## CdGd3O (R-3m)
HISS results
computed E_gap: 0.00 eV

## orthorhombic GaAl4AsSb4 (Imm2)
HSE06 results
computed E_gap: 1.32 eV

## LiZrIrSi (F-43m)
r2SCANh results
computed E_gap: 2.24 eV

## ZrSnPt3Se10 (P3m1), +0.8% biaxial strain in the (0001) plane
r2SCAN+rVV10+SOC results
computed E_gap: 0.00 eV

## orthorhombic TiNbRu2Co2 (Imm2)
HSE12s results
computed E_gap: 0.00 eV

## monoclinic Rb2K2AuBr2Cl (P2/m)
HSE06 results
computed E_gap: 3.73 eV

## monoclinic Pt5Si2 (C2/c)
optPBE-vdW results
computed E_gap: 0.00 eV

## orthorhombic TiMoSe4 (Cmm2), on the lattice of WMoSe4
HSE06 results
computed E_gap: 0.00 eV

## monoclinic C4Br6 (C2/m)
r2SCAN+rVV10 results
computed E_gap: 3.41 eV

## BiNbO4 (C2/c), +1.5% biaxial strain in the (010) plane
HSE06 results
computed E_gap: 3.86 eV
experiment: unstrained BiNbO4 (phase not stated): band gap = 3.5 eV

## rhombohedral Ge4SiC5 (R3m), at 8 GPa
OFR2 results
computed E_gap: 0.00 eV

## monoclinic Sn2GeZnS4 (Pm)
HSE06 results
computed E_gap: 1.14 eV

## Hg5ZnSTe5 (P3m1)
r2SCANh results
remark: doubtful: the run may have ended in a false, metastable or unconverged electronic or spin state
computed E_gap: 0.22 eV

## trigonal In5AlSb6 (P3m1)
r2SCAN results
computed E_gap: 0.26 eV

## MgSnN2 (Cm)
evGW0@r2SCAN results
computed E_gap: 1.84 eV
experiment: MgSnN2 (alloy, Fm-3m): band gap = 2.3 eV

## orthorhombic Nb5Bi (Cmmm)
WC results
computed E_gap: 0.00 eV

## monoclinic C6N6O3 (P21), +0.75% biaxial strain in the (001) plane
r2SCANh results
computed E_gap: 3.62 eV

## TlTaF8 (Amm2)
r2SCAN results
computed E_gap: 2.16 eV

## RaAs2O6 (P-31m)
HSE06 results
computed E_gap: 5.18 eV

## hexagonal SrCd3Al2 (P6/mmm), on the lattice of SrAg3Al2
HSE06 results
computed E_gap: 0.00 eV

## tetragonal Ni7Ir (P4/mmm)
HSE06 results
computed E_gap: 0.00 eV

## monoclinic Sr3CuIrO6 (C2/c)
r2SCAN results
computed E_gap: 0.00 eV

## orthorhombic NbPd6Cu (Cmmm), Cmmm order
HSE06 results
computed E_gap: 0.00 eV

## GeSi4C5 (P3m1), on the lattice of SnSi4C5
GW (G0W0@r2SCAN) results
computed E_gap: 2.63 eV

## orthorhombic MnGeSe3 (Cmcm)
PBEsol results
computed E_gap: 0.00 eV

## Ag4In2SnSb (Pm)
HSE06 results
computed E_gap: 0.00 eV

## trigonal Sc3TeS2 (P-3m1), at 3 GPa
LDA results
computed E_gap: 0.00 eV

## tetragonal Ru2CoNiAl4 (P4/mmm)
HSE06 results
computed E_gap: 0.00 eV

## Ta4VMn5 (P4/mmm)
PBEsol results
computed E_gap: 0.00 eV

## triclinic Sn4SeS3 (P-1)
HSE06 results
computed E_gap: 0.67 eV
experiment: SnS0.75Se0.25 (alloy, orthorhombic, Pnma): smallest direct gap = 1.2 eV (film, UV-Vis transmission)

## trigonal Mo3Se4Te2 (P3m1), at 3 GPa
r2SCAN+D3(BJ) results
computed E_gap: 0.66 eV

## monoclinic C3H6O (P21/c)
DD-r2SCANH results
computed E_gap: 8.08 eV